When Ni4N (Pm-3m) (biaxially strained by +2.4% in the (001) plane) is calculated with DFT-HSE06 (remark: doubtful), the volume is 11.0 Å³ per atom. We ran DFT-PBEsol on RbCdIrI2Br2Cl2 (P1) and found that its formation energy is -0.93 eV per atom. When CsIBr2 (R-3m) is calculated with DFT-r2SCAN, the lattice constant a is 6.585 Å, the lattice constant c is 13.03 Å, the density is 4.272 g/cm³ and the mean distance to the nearest neighbour is 2.988 Å. In the lab, CsIBr2 (Pnma) shows a density of 4.25 g/cm³ (298 K). We ran DFT-HSE06 on BiBaLi (P4/nmm) and found that its theoretical smallest direct gap is 0.706 eV. We ran GFN1-xTB (tight binding) on NiSi2 (Fm-3m) and found that its volume is 15.0 Å³ per atom. Experimentally, it has a volume of 13.17 Å³/atom (diffraction). When AlHg3La (I4mm) is calculated with DFT-HSE06, the bulk modulus is 69 GPa. When AlZnAgS3 (Cm) (lattice parameters set to AgZnGaS3 values) is calculated with evGW0@r2SCAN, the theoretical smallest direct gap is 2.844 eV. We ran DFT-r2SCAN on Cd2Ru (I4/mcm) and found that its volume is 19.2 Å³ per atom. When Al2ZnCu2Se5 (Cm) is calculated with AM05+U, the theoretical smallest direct gap is 0.938 eV. We ran PBEsol+D3(BJ) on Li2ClBr (R-3m) and found that its volume is 17.2 Å³ per atom. We ran PET-OMAD-S (machine-learned potential) on Ge (Cmcm) (remark: without LO-TO splitting) and found that its highest zone-center phonon frequency is 289 cm⁻¹. Measurements on Ge (diamond, Fd-3m) find a highest zone-centre phonon of 300.6 cm⁻¹ (Raman). We ran optB86b-vdW on Si7C (Amm2) (applied [100]–[001] shear of +2.25%) and found that its theoretical band gap is 0.00 eV. We ran PET-OMAD-S (machine-learned potential) on ordered PdNi2Zn0.5Cd2.5 (I4/mmm) (external pressure of 6 GPa) and found that its lowest optical phonon at the zone centre (negative if imaginary) is 82.20 cm⁻¹. When XA-type CoFe2Si (biaxially strained by +1.5% in the (001) plane) is calculated with HISS (remark: doubtful: the run may have ended in a false, metastable or unconverged electronic or spin state), the lowest optical phonon at the zone centre (negative if imaginary) is -525.3 cm⁻¹. When CsCaCO3F (P-6m2) is calculated with DFT-PBEsol (remark: without LO-TO splitting), the highest zone-center phonon frequency is 1459 cm⁻¹. When SnIrNiTi (I-4m2) is calculated with DFT-PBEsol, the elastic constant C44 is 79.92 GPa, the largest spin moment on one atom is 0.457 μB, the Poisson's ratio (Hill average) is 0.363, the longitudinal speed of sound in a polycrystal is 4.893 km/s, the transverse speed of sound in a polycrystal is 2.268 km/s and the elastic Debye temperature is 309.3 K. When SnPb5S4Se2 (P-3m1) is calculated with DFT-HSE06, the theoretical smallest direct gap is 0.607 eV. We ran optB86b-vdW on PtSn3S6Se2 (P3m1) (remark: doubtful: it includes the strain energy of another functional's geometry) and found that its formation energy is -0.48 eV per atom. We ran DFT-r2SCAN on ordered Ba0.5Sr0.5SnN2 (I-4) (+1% [110] uniaxial strain) and found that its volume is 17.8 Å³ per atom. We ran DFT-HSE06 on Al5GaP5As (Cm) (biaxially strained by +2% in the (001) plane) and found that its theoretical band gap is 2.10 eV. We ran DFT-r2SCAN on RuTiCN (Pmm2) and found that its volume is 9.8 Å³ per atom. When Ba2LaAu (P4/mmm) is calculated with DFT-PBEsol, the lowest optical phonon at the zone centre (negative if imaginary) is 42.40 cm⁻¹. When Al2GaP2Sb (I-4m2) (uniaxial [001] strain of -3.6%, laterally clamped) is calculated with rSCAN, the theoretical smallest direct gap is 1.163 eV. When Ta2TiNi (P4mm) is calculated with DFT-PBEsol, the elastic constant C44 is 66.33 GPa, the Drude plasma energy (mean over directions) is 3.267 eV, the Drude plasma energy (in the basal plane) is 3.497 eV, the Drude plasma energy (along c) is 2.751 eV, the resistivity times mean free path, ρλ (mean over directions) is 14.61 10⁻¹⁶ Ω m² and the resistivity times mean free path, ρλ (in the basal plane) is 12.60 10⁻¹⁶ Ω m². We ran optB88-vdW on ZrVB4 (Immm) (on the lattice of TaVB4) and found that its density of states within about 0.2 eV of the Fermi level is 0.327 states/eV per atom. When Al3PAsSb (Imm2) is calculated with DFT-PBEsol, the theoretical band gap is 1.01 eV. We ran DFT-PBEsol on ordered Ga0.2Al0.8P0.4As0.6 (I-4m2) and found that its transverse speed of sound in a polycrystal is 3.480 km/s and its elastic Debye temperature is 412.6 K. When SnTiTeSSe2 (P1) is calculated with DFT (LDA), the highest zone-centre vibration of the computed cell is 427.6 cm⁻¹ and the energy of mixing from TiSnS2Se2 and TiSnTe2Se2 in the C2 structure is -1.161 meV/atom. When MoW3O12 (Pm) is calculated with HISS (remark: doubtful), the hole mass (harmonic mean over directions) is 1.352 m_e. When MgNi2O3 (C2/m) is calculated with optPBE-vdW, the largest spin moment on one atom is 1.361 μB. When Rh9V2Hf (P-3m1) is calculated with RPA@r2SCAN, the energy of mixing from VRh3 and HfRh3 in the Pm-3m structure is 6.431 meV/atom. When GeSi3 (P2/m) is calculated with DFT-r2SCAN (remark: without LO-TO splitting), the highest zone-center phonon frequency is 503 cm⁻¹. As measured, Si0.75Ge0.25 (diamond-type random alloy, Fd-3m) has a highest zone-centre phonon of 502 cm⁻¹ (film, 300 K, Raman scattering).